Computed values

Within GGA-PBEsol, NbSbTi (I4mm, No. 107) is found to have a bulk resistivity at room temperature of 25.6 μΩ-cm.
KN2P (Fd-3m, No. 227) was studied in r²SCAN, where its atomic volume equals 12.7 Å³ per atom.
ordered Mg0.75Zn0.25O (P4/nmm, No. 129) (-2.25% equibiaxial strain in (001)) was studied in GGA-PBEsol, where its atomic volume equals 9.2 Å³ per atom.
BInNbTi2 (P4/mmm, No. 123) was studied in PET-OMat-S (machine-learned potential), where its lowest optical-branch frequency at the BZ center (negative for an imaginary mode) equals 116.2 1/cm.
Within GGA-PBEsol, ordered Ba0.5Sr0.5CuCrAs2 (C222, No. 21) is found to have a ΔH_mix relative to BaCuCrAs2 (I-4m2) and SrCuCrAs2 (I-4m2) of 4.811 meV atom⁻¹, a ν (Hill average) of 0.302, an aggregate compressional wave velocity V_P of 4.058 km/s, a polycrystalline transverse sound velocity of 2.160 km/s and an elastic-constant Debye temperature T_D of 263.8 K.
Within AM05, BaAl2O4 (barium monoaluminate) (Ama2, No. 40) (+2% equibiaxial strain in (001)) is found to have a theoretical E_gap of 4.01 eV. In the lab, BaAl2O4 (P63) shows an optical gap of 6.5 eV (roughly, at 10 K, by ultraviolet excitation spectroscopy, on a powder).
GaIn2Na3O6 (P-31m, No. 162) (ε = +2% along [0001], all other strain components zero) was studied in HSE06, where its theoretical smallest direct gap equals 3.716 eV.
Within r2SCAN+D3(BJ), In2MgSrZn (I-4m2, No. 119) (remark: doubtful: it includes the strain energy of another functional's geometry) is found to have a formation enthalpy of -0.35 eV atom⁻¹.
Within r²SCAN, C4Si2TiW (P3m1, No. 156) is found to have a formation enthalpy of -0.05 eV atom⁻¹.
Within r2SCAN+D3(BJ), LiAlS2 (lithium aluminum disulfide) (P-4m2, No. 115) is found to have an atomic volume of 19.3 Å³ per atom.
Nb3Zn (Pm-3m, No. 221) was studied in GGA-PBEsol, where its formation enthalpy equals 0.03 eV atom⁻¹.
Within rigid-ion Morse (force field), ordered Mg0.8Zn0.2O (Immm, No. 71) (at p = 8 GPa) is found to have an atomic volume of 9.0 Å³ per atom.
CuMoTi (P4/nmm, No. 129) was studied in r²SCAN, where its atomic volume equals 14.5 Å³ per atom.
Within GAM, ordered Mg0.2Hg0.8Se0.2Te0.8 (Imm2, No. 44) (at p = 2 GPa) is found to have a lowest optical-branch frequency at the BZ center (negative for an imaginary mode) of 10.39 1/cm.
Within PBEsol+DMFT, corundum vanadium trioxide (+2% biaxial strain in (11-20), no Poisson relaxation) is found to have a maximum long-time d-shell magnetic moment in the paramagnetic phase of 1.187 μB, a largest equal-time local magnetic moment of any d shell of 1.923 μB and a quasi-particle mass in units of the bare band mass of 3.279.
P4Pd4Zr3 (I-42m, No. 121) was studied in SCAN, where its density of states within about 0.4 eV of the Fermi energy equals 0.272 states/eV per atom.
AsCsRb2 (Fm-3m, No. 225) was studied in HSE12s (remark: without LO-TO splitting), where its highest-frequency Γ mode without LO–TO splitting equals 85 1/cm.
Within GGA-PBEsol, AuBa2 (R-3m, No. 166) (constrained to the Ba2Pt lattice) is found to have a bulk resistivity at room temperature of 54.3 μΩ-cm.
AgCaH4Rb (I4mm, No. 107) was studied in r²SCAN, where its lowest optical-branch frequency at the BZ center (negative for an imaginary mode) equals -511.6 1/cm, its average high-frequency dielectric constant equals 3.923, its directionally averaged long-wavelength refractive index equals 1.981 and its double refraction (n_e − n_o) equals -0.154.
Within MACE-MPA-0 (machine-learned potential), Sn3Si3GeC3 (Cm) is found to have an elastic-constant Debye temperature T_D of 335.6 K.
Within LDA, BaLa2O2 (I4/mmm, No. 139) (constrained to the BaY2O2 lattice) is found to have a density of states within about 0.2 eV of the Fermi energy of 1.124 states/eV per atom.
Ga2AlN3 (Cmc21) was studied in r²SCAN (remark: without LO-TO splitting), where its highest-frequency Γ mode without LO–TO splitting equals 718 1/cm.
CuHfRh2 (Fm-3m, No. 225) was studied in HSE06 (remark: without LO-TO splitting), where its highest-frequency Γ mode without LO–TO splitting equals 180 1/cm.
In3Rh2 (P-3m1, No. 164) (at p = 16 GPa) was studied in GGA-PBEsol, where its lowest optical-branch frequency at the BZ center (negative for an imaginary mode) equals 121.4 1/cm.